Calculated properties

In experiments on GeSe (orthorhombic (GeS-type, Pnma)), the ionisation energy is 5.47 eV (photoemission). revPBE gives a two-dimensional (2D) nanosheet of alpha-GeSe (3 layers) an ionization potential (IP) of 4.40 eV. PBE gives the (100) surface of LaIrSi3 (I4mm) (4.3 Å film) a vacuum work function of 4.13 eV. PET-OMAD-S (machine-learned potential) gives the (11-20) facet of trigonal HfN3TaTi (#156) (4.6 Å film) a surface energy σ of 2.69 J m-2. PBE predicts that the (1 0 0) facet of tetragonal NbO4Ti (#119) (7.8 Å film) (remark: doubtful: it includes the strain energy of another functional's geometry) has a surface energy σ of 0.54 J m-2. LDA gives a neutral Se antisite on the Sn site in rhombohedral GeSSeSn (#160) (28-atom cell, from the pure elements) (remark: doubtful: it includes the strain energy of another functional's geometry) an E_f of 1.64 eV. PBE+D3(BJ) gives the (1 0 1) facet of tetragonal CuO (#131) (10.3 Å film) (remark: doubtful: it includes the strain energy of another functional's geometry) a surface energy σ of 0.98 J m-2. r2SCAN gives Cl substituting for Se in HfSn2S5Se (P3m1) (1 in 4) (remark: doubtful: it includes the strain energy of another functional's geometry) a substitutional energy of -0.52 eV. optB88-vdW predicts that the (1 1 0) facet of orthorhombic HfS4Sn (#74) (5.1 Å film) (remark: doubtful: it includes the strain energy of another functional's geometry) has a surface energy σ of 0.52 J m-2. r2SCAN gives a neutral Ge interstitial in β-Ge3N4 (P63/m) (28-atom cell, Ge-rich) (remark: doubtful: it includes the strain energy of another functional's geometry) an E_f of 5.12 eV. PBE gives the (1 0 0) facet of monoclinic Cu5Pd (#12) (19.0 Å film) a vacuum work function of 4.75 eV. PBEsol gives tetragonal NbO4W (#113) a calculated bandgap energy of 0.00 eV. r2SCAN gives Bi substituting for Te (site 2 of 3) in Mo2SeTe3 (P3m1) (16.7% Bi) (remark: doubtful) a total spin magnetic moment of the cell of 0.164 Bohr magnetons and a maximum local spin moment of 0.124 Bohr magnetons. PBE+D3(BJ) gives a neutral Te vacancy (next to 3 Bi and 3 Sb) in rhombohedral BiSbTe3 (#160) (35-atom cell, from the pure elements) (remark: doubtful) an E_f of 1.85 eV. Experimentally, AlTa (phase not stated) has a formation enthalpy of -19.2 kcal/mol (298 K). SevenNet-l3i5 (machine-learned potential) predicts that tetragonal AlTa (#123) has a formation enthalpy of -0.28 eV per atom. LDA gives trigonal AuCu2 (#164) a formation enthalpy of 0.06 eV per atom. PBE+D3(BJ) predicts that monoclinic Mo2ReS5Se (#8) has a unit-cell parameter a of 15.18 Å, a length of lattice vector b of 3.148 Å, a unit-cell edge length c of 7.072 Å, a calculated density of 6.518 g/cc, a nearest-neighbor distance averaged over all atoms of 2.396 Å and a lattice angle β of the conventional cell of 111.5 deg. LDA predicts that the (1 1 0) facet of orthorhombic AlAs3Ga2 (#36) (11.8 Å film) has an ionization potential (IP) of 5.31 eV. PBE gives a Sn-for-Bi substitution in rhombohedral AlBi2O6Sc (#148) (1 in 8) (remark: doubtful: it includes the strain energy of another functional's geometry) a substitutional energy of 0.69 eV. PBEsol predicts that monoclinic GeNi4Si3 (#6) has a mean bond length at the Ni site for 10-fold coordination of 2.483 Å. PET-OMat-S (machine-learned potential) gives the (10-10) facet of trigonal AuCuIn2 (#164) (7.3 Å film) a surface energy σ of 0.55 J m-2. PBEsol gives orthorhombic Ge2O8SiSn (#44) a mean atomic volume of 9.7 Å3/atom. LDA gives Pb substituting for Al in GaAlB4N6 (Cm) (1 in 6) a total spin magnetic moment of the cell of 1 Bohr magnetons and a maximum local spin moment of 0.409 Bohr magnetons. PBE predicts that Al2In4N3P3 (Cm) has a density of states within about 0.4 eV of the Fermi energy of 0.107 states/eV per atom and an energy relative to the composition-weighted average of Al2NP and In2NP in their P3m1 forms of -10.60 meV atom⁻¹. LDA predicts that orthorhombic Al2AsP (#31) has a calculated bandgap energy of 1.27 eV. r2SCAN gives the (1 0 0) facet of tetragonal AlInSe4Tl2 (#121) (4.0 Å film) an ionization potential (IP) of 5.87 eV. r²SCAN+D3(BJ) gives a two-dimensional (2D) nanosheet of monoclinic Ga5InS2Se4 (#8) (2 layers) a calculated bandgap energy of 1.99 eV. r2SCAN predicts that tetragonal CuRh2Se4 (#141) has a density of states within about 0.4 eV of the Fermi energy of 0.452 states/eV per atom. PBE+D3 gives a two-dimensional (2D) nanosheet of rhombohedral GaInSeTe (#160) (1 layer) (remark: doubtful) an electron affinity of 4.40 eV. PBE predicts that cubic Al3GaSb4 (#215) has a calculated density of 4.410 g/cc, a nearest-neighbor distance averaged over all atoms of 2.691 Å, a unit-cell parameter a of 6.216 Å, a mean bond length at the Ga site for 4-fold coordination of 2.693 Å and a mean bond length at the Al site for 4-fold coordination of 2.691 Å. r2SCAN predicts that a Hf-for-La substitution in rhombohedral CsLaS2 (#166) (1 in 7) (remark: doubtful) has a total spin magnetic moment of the cell of 0.221 Bohr magnetons and a maximum local spin moment of 0.019 Bohr magnetons. GW (G₀W₀@PBE) predicts that monoclinic AlGaN2 (#8) has a calculated bandgap energy of 4.17 eV. PET-MAD-S 1.6 (machine-learned potential) predicts that a neutral Zn-on-Hf antisite in C15 HfZn2 (Fd-3m) (24-atom cell, Hf-rich) has an E_f of 0.87 eV.